Calculated properties

formula & space group & system & theory & remark & cell volume per atom [Å^3/atom] & experiment \\
\hline
CdTaNi$_{2}$ & P4/mmm & - & r2SCAN+rVV10 & - & 14.7 & - \\
Ag3GeS4 & Pmn21 & - & MACE-MPA-0 (machine-learned potential) & - & 23.1 & - \\
PdCu$_{4}$In$_{3}$ & P3m1 & - & PBEsol & - & 16.4 & - \\
Mg2C3 & Pnnm & - & MACE-MPA-0 (machine-learned potential) & - & 12.8 & - \\
La2BiAs & P4/mmm & at 1.5 GPa & SCAN+rVV10 & - & 31.9 & - \\
TaCo$_{2}$ & Fd$\bar{3}$m & +0.75% biaxial strain in the (001) plane & PET-OMat-S (machine-learned potential) & - & 12.7 & unstrained TaCo2 (Fd-3m): volume = 12.59 Å³/atom (diffraction) \\
NbW2Mo8 & C2/m & -1.6% biaxial strain in the (010) plane & r2SCAN & - & 15.5 & - \\
Pt$_{3}$Ge & Imma & - & PBEsol & - & 15.1 & - \\
Pb$_{2}$CdSnS$_{4}$ & P4mm & +1% biaxial strain in the (001) plane & WC & - & 24.4 & - \\
MgRuO4 & I41/amd & - & PBEsol & - & 12.1 & - \\
Ca$_{4}$BiS$_{2}$Cl & I4/mmm & - & OFR2 & - & 25.6 & - \\
alpha-BaCu$_{2}$Se$_{2}$ & - & - & r2SCAN & - & 21.7 & volume = 21.78 Å³/atom (diffraction) \\
distrontium copper trioxide & Immm & +3% biaxial strain in the (100) plane & BEEF-vdW & - & 15.9 & unstrained Sr2CuO3 (Immm): volume = 14.54 Å³/atom (diffraction) \\
K$_{2}$HfHF$_{5}$ & Amm2 & at 8 GPa & optB88-vdW & - & 12.0 & - \\
Ag$_{5}$Au$_{2}$ & I4/mmm & -1% biaxial strain in the (100) plane & r2SCAN & - & 17.2 & - \\
TaPdNi$_{2}$ & P4/mmm & - & PET-OMat-S (machine-learned potential) & - & 13.5 & - \\
Kr & Fm-3m & - & rVV10 & - & 42.3 & - \\
dicalcium stannate & Pbam & - & PET-MAD-S 1.6 (machine-learned potential) & - & 13.0 & volume = 13.02 Å³/atom (diffraction) \\
Mn$_{2}$Rh$_{3}$Ge & P$\bar{3}$m1 & at 6 GPa & LDA & - & 12.9 & - \\
LiMgBN$_{2}$ & I$\bar{4}$m2 & - & HSE06 & - & 12.6 & - \\
fluorite-type lead(IV) oxide & - & - & r2SCAN+D3(BJ) & - & 12.5 & PbO2 (P42/mnm): volume = 13.88 Å³/atom (diffraction) \\
Cs$_{3}$SbBr$_{6}$ & Fm$\bar{3}$m & - & revTPSS & - & 48.0 & - \\
C$_{34}$H$_{42}$N$_{6}$NiS$_{4}$ & P$\bar{1}$ & - & r2SCAN+rVV10 & doubtful: the cell isn't fully relaxed & 10.0 & volume = 10.96 Å³/atom (296 K, diffraction) \\
chromium heminitride & Pbcn & - & HSE06 & - & 9.2 & Cr2N (P-31m): volume = 9.97 Å³/atom (diffraction) \\